Computed values

Ta2Sb3S4 (space group P-3m1), (0001) surface by r²SCAN+D4 → E_vac − E_F 6.03 eV
rhombohedral LaAl(CN2)3 (space group R3c, No. 161) by r2SCAN → volume 14.2 Å^3/atom
hexagonal TaMn6Si6 (space group P6/mmm, No. 191) by r2SCAN → D_calc 6.87 g/cc, energy relative to the most stable decomposition products 40 meV/atom, cohesive energy 4.61 eV per atom, DOS(E_F) 0.31 per eV per atom
NdTaO4 (space group P21/c) by r2SCAN → D_calc 8.13 g/cc, energy relative to the most stable decomposition products 17 meV/atom
hexagonal NaCuTe (space group P6_3/mmc, No. 194) by r²SCAN+rVV10 → volume 23.3 Å^3/atom [measured: NaCuTe (P4/nmm): volume 22.73 Å³/atom (diffraction)]
(110) monoclinic BeZnGe2As4 surface (space group Pc, No. 7) by r2SCAN → γ_surf 0.77 J m⁻²
orthorhombic Ta5Si4 (space group Pnma, No. 62), non-spin-polarized by r2SCAN → volume 15.5 Å^3/atom
monoclinic Cs8Li4Ga3AlAs8 (space group C2, No. 5) by HSE06+D3 → heat of formation -0.73 eV per atom